Calculated properties

Crystal  Symmetry  System  Method  Remark  Result  measured
Cd5SSe3Te  R3m  [11-20] axis strained uniaxially by -2.4%  DFT-LDA  -  volume 27 Å³ per atom  -
TiTaCr4  F-43m  -2% biaxial strain in the (110) plane  DFT (PBEsol)  -  lowest optical phonon at the zone centre (negative if imaginary) 175.4 cm⁻¹  -
HgPb3S3Se  R3m  -  DFT-LDA  -  energy of formation -0.5 eV per atom  -
scheelite-type SrMoO4  I41/a  -  DFT (PBEsol)  -  energy of formation -2.6 eV per atom  formation enthalpy = -1544 kJ/mol
RbHS  P21/m  -  r²SCAN+D3(BJ)-ATM  without LO-TO splitting  top optical phonon 2659 cm⁻¹  -
CaY2SnC  P4/mmm  -  PET-MAD-S 1.6 (machine-learned potential)  -  energy of formation -0.7 eV per atom  -
Sc2InAl2N5  R-3m  -  TASK  -  mean electron mass 0.49 electron masses  -
PbS  P21/m  external pressure of 6 GPa  r2SCAN meta-GGA  -  volume 26 Å³ per atom  PbS (Fm-3m) at ambient pressure: volume = 26.06 Å³/atom (250 K, diffraction)
TiNi2  Fd-3m  -  r2SCAN meta-GGA  -  density 7.479 g/cm³; mean distance to the nearest neighbour 2.485 Å; lattice constant a 6.646 Å; mean distance from the Ti site to its 16 nearest neighbours 2.786 Å  -
AgCd2AlSe4  I-42m  -  r²SCAN+D3(BJ)  -  volume 26 Å³ per atom  -
GaVO4  Fd-3m  -  DD-RSH-CAM  -  theoretical smallest direct gap 6.230 eV  -
rock-salt TiC  -  [001] axis strained uniaxially by -0.75%  DFT-LDA  -  lowest optical phonon at the zone centre (negative if imaginary) 550.6 cm⁻¹  -
ZrRuZnIn  F-43m  -  r2SCAN meta-GGA  -  energy of formation -0.3 eV per atom  -
HfZr2S2Se4  P3m1  biaxial ε∥ = -0.75%, (0001) plane  r²SCAN+D3(BJ)  -  lattice constant a 3.707 Å; lattice constant c 18.30 Å; density 5.652 g/cm³; mean distance to the nearest neighbour 2.619 Å; shortest distance from Hf to its first shell of neighbours 2.544 Å; longest distance from Hf to its first shell of neighbours 2.671 Å  -
AlNbO4  I-4m2  +2% biaxial strain in (001), no Poisson relaxation  M08-HX  -  theoretical smallest direct gap 6.404 eV  -
Sr4PbTeSe4  I4/m  -  r2SCAN meta-GGA  doubtful  hole mass (harmonic mean over directions) 0.230 m_e  -
In4GeSb2Se  I-42m  -  PET-MAD-S 1.6+D3(BJ) (machine-learned potential)  -  bulk modulus 47 GPa  -
VNb2  I4/mmm  on the lattice of VMo2  DFT-LDA  -  density of states within about 0.2 eV of the Fermi level 1.301 states/eV per atom; mean Fermi velocity 4.617 10⁵ m/s  -
AgSbS  C2/m  -  PET-OMat-S (machine-learned potential)  -  bulk modulus 22 GPa  -
Na2SrPbCl6  R3  -  DFT (PBEsol)  doubtful  hole mass (harmonic mean over directions) 7.982 m_e  -
LuCuSe2  Pnma  on the lattice of ScCuSe2  r2SCAN meta-GGA  -  mean distance to the nearest neighbour 2.460 Å; mean distance from the Lu site to its 9 nearest neighbours 2.917 Å  -
CsNaMoCl6  P312  +2.4% biaxial strain in (0001), no Poisson relaxation  r2SCAN meta-GGA  -  lowest optical phonon at the zone centre (negative if imaginary) 24.48 cm⁻¹  -
SnPb5Si2  I-4  -  PET-OMat-S (machine-learned potential)  -  volume 36 Å³ per atom  -
CaZn2SiAs  I4mm  -  HSE06 hybrid DFT  -  volume 19 Å³ per atom  -
Cu2PtIn  I4/mmm  -  PET-MAD-S 1.6 (machine-learned potential)  -  volume 15 Å³ per atom  -
NbRuIrCo  Pmmm  biaxial ε∥ = -1.6%, (001) plane  r2SCAN meta-GGA  without LO-TO splitting  top optical phonon 219 cm⁻¹  -
Nb2Fe  P-3m1  lattice parameters set to Nb2Ru values  HSE06 hybrid DFT  -  density of states within about 0.2 eV of the Fermi level 0.844 states/eV per atom; spin polarisation near the Fermi level -1.14 %; largest spin moment on one atom 2.988 μB  -
Co2RuSi2  I4/mmm  biaxial ε∥ = +2%, (001) plane  PET-OMat-S (machine-learned potential)  -  volume 13 Å³ per atom  -
LaYInZn  F-43m  -  DFT (PBEsol)  -  lowest optical phonon at the zone centre (negative if imaginary) 93.87 cm⁻¹  -
Pt6CuSb  Fm-3m  -  vdW-DF-C09  -  energy of formation -0.1 eV per atom  -
CsInS2  R-3m  -  r2SCAN meta-GGA  -  hole mass (harmonic mean over directions) 0.741 m_e  -
La3Zn2Ga  P4/mmm  biaxial ε∥ = +1.5%, (100) plane  HSE06 hybrid DFT  -  theoretical band gap 0.0 eV  -